Mg2NiSi (P6_3/mmc) by r²SCAN → zz component of the Mg electric-field-gradient tensor in its principal axis system 0.32 ×10²¹ V/m², electric field gradient asymmetry η at the magnesium nucleus 0.00, unsigned quadrupole coupling constant (QCC) of Mg 1.53 MHz, highest NQR transition frequency for Mg 0.460 MHz, zz component of the Ni electric-field-gradient tensor in its principal axis system 4.72 ×10²¹ V/m², electric field gradient asymmetry η at the nickel nucleus 0.00
Cs3Pb2F7 (I4/mmm) by r2SCAN shifted to the HSE06 gap with spin–orbit coupling → zero-frequency electronic refractive index 1.67, electronic contribution to the dielectric constant 2.80, refractive index at 589 nm 1.72, long-wavelength Δn 0.009, birefringence Δn at 589 nm 0.017, Abbe number Vd 20
rhombohedral Fe-I boracite (Fe3B7O13I) by r2SCAN+U → zz component of the Fe electric-field-gradient tensor in its principal axis system 15.2 ×10²¹ V/m², electric field gradient asymmetry η at the iron nucleus 0.70, zz component of the I electric-field-gradient tensor in its principal axis system 3.25 ×10²¹ V/m², electric field gradient asymmetry η at the iodine nucleus 0.22, unsigned quadrupole coupling constant (QCC) of I 54.0 MHz, highest NQR transition frequency for I 16.0 MHz
La4CoBi (C2/m) by r²SCAN → Fermi-level DOS projected onto La 5d orbitals (per eV per La atom) 0.98, Fermi-level DOS projected onto La 4f orbitals (per eV per La atom) 0.11, Fermi-level DOS projected onto Co 3d orbitals (per eV per Co atom) 0.46, Fermi-level DOS projected onto Bi 6s orbitals (per eV per Bi atom) 0.023, Fermi-level DOS projected onto Bi 6p orbitals (per eV per Bi atom) 0.16
Na2BiCuF8 (P-1) by r2SCAN shifted to the HSE06 gap → zero-frequency electronic refractive index 1.78, electronic contribution to the dielectric constant 3.15, refractive index at 589 nm 1.57, long-wavelength Δn 0.537, birefringence Δn at 589 nm 0.222, direct absorption onset at α = 1 μm⁻¹ 1.51 eV
Pt2HfSi (Cmcm) by r²SCAN (remark: metallic, and in good metals electrons carry most of the heat) → Pugh's ratio B/G 2.53, longitudinal wave speed cL 4.68 km/s, S-wave velocity VS 2.38 km/s, mean sound speed 2.67 km/s, Debye temperature 316 K, theoretical minimum κL 0.83 W/m-K
PbGd2I2 (P-3m1) by r2SCAN+rVV10 → zz component of the Pb electric-field-gradient tensor in its principal axis system -0.47 ×10²¹ V/m², electric field gradient asymmetry η at the lead nucleus 0.00, zz component of the Gd electric-field-gradient tensor in its principal axis system 0.62 ×10²¹ V/m², electric field gradient asymmetry η at the gadolinium nucleus 0.00, unsigned quadrupole coupling constant (QCC) of Gd 19.2 MHz, highest NQR transition frequency for Gd 9.58 MHz
Sc4RhAg2In (R-3m) by r²SCAN → n(In 5s) per atom summed over filled states 1.3, In 5s-band center vs. EF (occupied states) -6.03 eV, n(In 5p) per atom summed over filled states 2.9, In 5p-band center vs. EF (occupied states) -2.33 eV
GeS (I4/m) by r2SCAN+rVV10 → effective mass of holes in the a–b plane 0.84 m_e, mh* along c 5.3 m_e; vs observed: GeS (orthorhombic layered, Pnma): hole mass 1.59 m_e (along b, 77 K, ARPES), hole mass 2.44 m_e (along c, 77 K, ARPES)
Sc3CSeF (P2_1/m) by r²SCAN → average Bader charge of Sc 1.52 e, average Bader charge of C -2.26 e, average Bader charge of Se -1.46 e, average Bader charge of F -0.84 e
KMoO(PO4)Cl (P4/nmm) by HSE → calculated minimum direct band gap 2.86 eV
Ac3N3Br (R-3) by r2SCAN+rVV10 → average Bader charge of Ac 1.98 e, average Bader charge of N -1.70 e, average Bader charge of Br -0.84 e
Sr2Ag3ZnGe4 (P-4m2) by r²SCAN → unscreened free-carrier plasma energy ħω_p 4.82 eV, smallest eigenvalue of the unscreened plasma frequency tensor 3.38 eV, energy of the lowest plasmon mode 12.84 eV, plasmonic figure of merit −ε′/ε″ at 633 nm 0.49, αs (opaque sample) 39 %, daylight transmittance of a 10 nm film 48 %
Sr2Cu2Zn3 (C2/m) by r²SCAN → resistivity–mean free path product along the worst axis 19.6 ×10⁻¹⁶ Ω m²
AgGa2Al3 (C2/m) by r²SCAN → L* value 93, CIELAB a* 0.00, yellowness (b*) -1, chroma C* 1
ZnGa5Sn (P4/mmm) by r²SCAN → L* value 95, CIELAB a* 0.00, yellowness (b*) 1, chroma C* 1